First-principles data

Compound; Space group; Case; Theory; Remark; Result; measured
Bi1 Sb3 Te6; -; ultrathin sheet; PBE+D3; -; electron affinity χ 3.98 eV; -
Pb2 S1 Se1; P4/mmm; -; GGA-PBE; -; computed energy gap 0.30 eV; PbS0.5Se0.5 (alloy, Fm-3m): band gap 0.33 eV (300 K)
Fe; -; (001) film, about 7 Å thick, with Ti for the outermost Fe; GGA-PBE; doubtful; workfunction 3.86 eV; -
Al10 As2 P5 Sb3; Pm; -; PET-OMAD-S (machine-learned potential); -; "GH 34.00 GPa; Young's modulus (Voigt–Reuss–Hill average) 87.46 GPa; largest normal-mode wavenumber at the simulation cell's Brillouin-zone center 432.2 cm-1; mixing enthalpy with respect to R3m Al5AsSb4 and R3m Al5AsP4 32.81 meV atom⁻¹"; -